Calculated properties

Formula; Symmetry; Method; Result; expt.
CrUI6; C2/m; r2SCAN+U+rVV10; formation energy from the elements -0.87 eV atom⁻¹; -
CaGe2Pt2; No. 12; r2SCAN meta-GGA; total DOS at the Fermi energy calculated with SOC 0.30 per eV per atom; -
Pa2O2Cl5; Cmmm; r2SCAN+rVV10; abs(m_spin) on Pa (SOC) 0.34 μ_B; -
AlNa3P2; No. 72; r2SCAN shifted to the HSE06 gap; "refractive index extrapolated to infinite wavelength 2.48; electronic dielectric constant 6.15; real part of the complex refractive index at 589 nm 2.79; long-wavelength Δn 0.109; 589 nm birefringence 0.133; direct absorption edge (α = 1 μm⁻¹) 2.44 eV"; -
Hf4N6Sr; No. 63; r2SCAN meta-GGA; "average Sr Bader charge 1.48 e; average Hf Bader charge 2.36 e; average N Bader charge -1.82 e"; -
CS5Sc6; No. 12; r2SCAN meta-GGA; "L* value 50; a* value 22; yellowness (b*) 1; CIELAB chroma C* 22"; -
Co2GaZr6; No. 71; r2SCAN meta-GGA; "average Bader volume of Zr 18.4 Å³; average Bader volume of Co 20.0 Å³; average Bader volume of Ga 25.7 Å³"; -
CuNiSn2; No. 51; r2SCAN meta-GGA; "ε_2^inter(3 eV) 14; ε_2^inter(5 eV) 7.2"; -
As2CaPd2; No. 123; HSE06 hybrid DFT; computed E_gap 0.00 eV; As2CaPd2 (I4/mmm): band gap = 0 eV (a metal, no gap)
Co2FeMn; No. 123; r2SCAN meta-GGA; "ρλ along the worst axis 15.0 ×10⁻¹⁶ Ω m²; transport spin polarization 76 %"; -
AlMgRu; No. 107; r2SCAN meta-GGA; density of states at the Fermi level 0.36 per eV per atom; -
Nb2Ta2Ti5; No. 2; r2SCAN meta-GGA; "elastic modulus c44 38.8 GPa; elastic modulus c55 29.0 GPa; elastic modulus c66 34.8 GPa; elastic modulus c14 -5.1 GPa; elastic modulus c15 -4.4 GPa; elastic modulus c16 2.8 GPa"; -
Bi3Rb3S8Zr; No. 166; r2SCAN shifted to the HSE06 gap + SOC; "computed absorption onset relative to the band gap 0.44 eV; direct absorption edge (α = 10 μm⁻¹) 2.41 eV; direct contribution to the absorption coefficient at 589 nm 0.00 per μm; η_max of an ideal 0.5 μm thick solar cell (direct transitions only) 12.5 %"; -
PPt2Zr6; No. 189; r2SCAN meta-GGA; "L* value 79; a* value 2; yellowness (b*) 7; CIELAB chroma C* 8"; -
Mn2O5P; No. 15; r2SCAN+U; "shortest P–O distance 1.52 Å; shortest Mn–O distance 1.92 Å"; -
GeO2; No. 5; r2SCAN meta-GGA; incompressibility 29 GPa; GeO2 (amorphous): bulk modulus = 23.9 GPa